Simulation summary

r²SCAN predicts that Bi1 La1 O3 in R3c, no. 161 has an atomic volume of 17 Å³ per atom.

rev-vdW-DF2 predicts that InGa3Te10 in Cm has an atomic volume of 33 Å³ per atom.

SevenNet-0 (machine-learned potential) gives Co3 Fe6 Ni3 Pt2 in Amm2, no. 38 (remark: doubtful: it relaxed to a cell whose proportions differ from the given one's by over 8%) an atomic volume of 12 Å³ per atom.

SevenNet-0+D3(BJ) (machine-learned potential) predicts that Hg3Zn2Te5 in R3m has an atomic volume of 32 Å³ per atom.

LDA predicts that ordered In0.5GaAl0.5Se3 in C2/c, no. 15 has an atomic volume of 23 Å³ per atom.

AM05 gives Cl6 Cs1 I1 in R-3m, no. 166 an atomic volume of 34 Å³ per atom.

r2SCAN+D3(BJ) predicts that Pd4Cu5 in I4/mmm has an atomic volume of 13 Å³ per atom.

MACE-MPA-0 (machine-learned potential) predicts that MoZr2N3 in P21/m has an atomic volume of 12 Å³ per atom.

PBEsol gives Co1 Cu3 Pd2 Sn2 in Pmmm, no. 47 an atomic volume of 14 Å³ per atom.

PBEsol predicts that Ba1 Ca2 P2 in P-3m1, no. 164 (remark: doubtful: it relaxed to a cell whose proportions differ from the given one's by over 8%) has an atomic volume of 30 Å³ per atom.

r2SCAN+D4 predicts that LiGaSi2O6 in C2/c has an atomic volume of 10 Å³ per atom. Measurements on LiGaSi2O6 (C2/c) find a volume of 10.13 Å³/atom (diffraction).

r²SCAN gives Cr3 Fe10 V1 in Amm2, no. 38 (remark: doubtful) an atomic volume of 12 Å³ per atom.

PET-OMat-S (machine-learned potential) gives Co5Cu3Al2 in Pm an atomic volume of 12 Å³ per atom.

r²SCAN gives As2 Sb1 Sc4 Se1 in P2/m, no. 10 an atomic volume of 22 Å³ per atom.

vdW-DF-C09 predicts that Al4 As1 Cu2 P1 Se4 in C222, no. 21 has an atomic volume of 22 Å³ per atom.

PBEsol predicts that ordered Hf0.5Zr2.5C2 in C2/m, no. 12 has an atomic volume of 15 Å³ per atom.

HSE06 predicts that Cs1 Na2 Se4 Ta1 in I-42m, no. 121 has an atomic volume of 34 Å³ per atom.

rev-vdW-DF2 gives Hg2 S4 Sn1 Zn1 in P-42m, no. 111 an atomic volume of 26 Å³ per atom.

LDA predicts that ordered Cd0.4Hg0.4Zn0.2S in I-4m2, no. 119 has an atomic volume of 23 Å³ per atom.

PBEsol gives Ca8Pd3Au3Zn2 in Fmm2 an atomic volume of 24 Å³ per atom.

r²SCAN predicts that Ag2 Ca1 Li2 P2 in R-3m, no. 166 has an atomic volume of 17 Å³ per atom.

SevenNet-0 (machine-learned potential) gives Hf2 S3 in R-3, no. 148 an atomic volume of 20 Å³ per atom.

PBEsol gives CaPbCu2As2F2 in Imma an atomic volume of 17 Å³ per atom.

WC predicts that Ag1 In1 Sn1 in F-43m, no. 216 has an atomic volume of 25 Å³ per atom.